VTaAl6 (space group P4/mmm)
functional: PET-MAD-S 1.6 (machine-learned potential)
remark: without LO-TO splitting
top zone-centre optical mode: 384 cm-1

trigonal CoNi$_3$Pd$_2$ (space group P3m1), lattice fixed to that of CoNi$_3$Cu$_2$
functional: PBEsol
remark: without LO-TO splitting
top zone-centre optical mode: 368 cm-1

monoclinic As$_6$PbSn$_5$ (space group Cm), lattice fixed to that of Sn$_5$GeAs$_6$
functional: HISS
calculated bandgap energy: 0.44 eV

orthorhombic RhW (space group Pmma)
functional: HSE06
mean atomic volume: 14.4 Å³ per atom

RbAsS₂ (space group Cc, No. 9)
functional: SCAN+rVV10
average electron effective mass: 1.43 m_0

rhombohedral Ga$_2$InN$_4$Sb (space group R3m)
functional: r2SCAN
lowest zone-center optical phonon frequency (negative if imaginary): -35.55 cm-1

TaNS (space group C2/m)
functional: HSE06
calculated bandgap energy: 1.95 eV

tetragonal Ga$_4$Pt$_3$Sr (space group P4/mmm)
functional: PBEsol
mean atomic volume: 18.8 Å³ per atom

ScHfCu2 (space group I4/mmm)
functional: r2SCAN
mean atomic volume: 16.8 Å³ per atom

triclinic ordered Si$_{0.625}$Ge$_{0.375}$ (space group P1)
functional: HSE06
formation energy from the elements: 0.19 eV atom⁻¹

β-BrNZr
functional: r2SCAN+rVV10
mean atomic volume: 18.7 Å³ per atom
observed: BrNZr (Pmmn): volume = 21.37 Å³/atom (diffraction)

MgHg3Te4 (space group P-43m)
functional: MACE-MPA-0 (machine-learned potential)
mean atomic volume: 36.5 Å³ per atom

tetragonal AgNi$_2$S$_4$V (space group P-42m), uniaxially strained by +2.4% along [110]
functional: r2SCAN
lattice constant a: 5.355 Å
length of lattice vector c: 5.802 Å
volumetric mass density: 4.039 g cm⁻³
mean nearest-neighbour distance: 2.254 Å
d$_{min}$(Ni–first shell): 2.225 Å
d$_{max}$ from Ni to its first coordination shell: 2.231 Å

AlB2N2P (space group I-4m2)
functional: MS2
formation energy from the elements: -0.70 eV atom⁻¹

tetragonal BiGa$_2$Nb$_4$Rh$_4$Sb (space group I-4)
functional: HSE06
lowest zone-center optical phonon frequency (negative if imaginary): 97.44 cm-1

tetragonal Fe$_2$PdPt (space group P4/mmm)
functional: PET-OMat-S (machine-learned potential)
mean atomic volume: 13.9 Å³ per atom

monoclinic LaLi$_2$Se$_4$Y (space group P2/m)
functional: r2SCAN0
calculated smallest direct gap: 3.389 eV

Mn2B (space group I4/mcm)
functional: LDA
density of electronic states g(E) within roughly 0.2 eV on either side of the Fermi level: 0.814 states/eV per atom

cubic AlCu$_4$Mg (space group F-43m), lattice fixed to that of MgCu$_4$In
functional: r2SCAN
mean nearest-neighbour distance: 2.609 Å
average of the 16 shortest interatomic distances from the Al site: 2.927 Å

orthorhombic Al$_4$As$_2$NP (space group Amm2), lattice fixed to that of Ga$_4$NPAs$_2$
functional: PBEsol
lowest zone-center optical phonon frequency (negative if imaginary): 77.87 cm-1

Ti5Fe (space group P4/mmm)
functional: AM05
formation energy from the elements: -0.12 eV atom⁻¹

Sr2Ru4Si3Ge (space group Amm2), at 5 GPa
functional: MACE-MPA-0 (machine-learned potential)
lowest zone-center optical phonon frequency (negative if imaginary): 103.6 cm-1

tetragonal FeMgPt$_2$ (space group P4/mmm), +1% (001) biaxial strain, out-of-plane dimension fixed
functional: HSE06
calculated bandgap energy: 0.00 eV

tetragonal ordered AgIn$_{0.5}$Ga$_{0.5}$ (space group P4/mmm)
functional: rVV10
remark: doubtful: it relaxed to a cell whose proportions differ from the given one's by over 8%
formation energy from the elements: 0.04 eV atom⁻¹

cubic FeGaMn$_2$ (space group F-43m), -3% equibiaxial strain in (001)
functional: HSE06
density of electronic states g(E) within roughly 0.2 eV on either side of the Fermi level: 0.415 states/eV per atom
spin polarization near the Fermi level: -41.68 %
maximum spin magnetic moment on a single atom: 4.185 μ_B

tetragonal HfIn$_2$ (space group P4/mmm)
functional: r2SCAN
formation energy from the elements: -0.17 eV atom⁻¹

Ni3N (space group P6322), +2.4% biaxial strain in the (10-10) plane
functional: WC
density of electronic states g(E) within roughly 0.2 eV on either side of the Fermi level: 0.628 states/eV per atom

orthorhombic GeN$_2$Zn
functional: SOGGA11
mean atomic volume: 11.3 Å³ per atom
observed: volume = 11.40 Å³/atom (diffraction)

tetragonal AgGa$_2$LiS$_4$ (space group I-4)
functional: PBEsol
mean atomic volume: 20.3 Å³ per atom

tetragonal NbSi$_2$Ti$_2$ (space group P4/mbm)
functional: PET-OMat-S (machine-learned potential)
bulk modulus: 155 GPa

monoclinic Cd$_2$PbSe$_4$Zn (space group Pm), +1.2% equibiaxial strain in (001)
functional: HSE06
lowest zone-center optical phonon frequency (negative if imaginary): 23.05 cm-1

tetragonal BInN$_2$ (space group P-4m2), +0.75% equibiaxial strain in (110)
functional: r2SCAN
remark: without LO-TO splitting
top zone-centre optical mode: 887 cm-1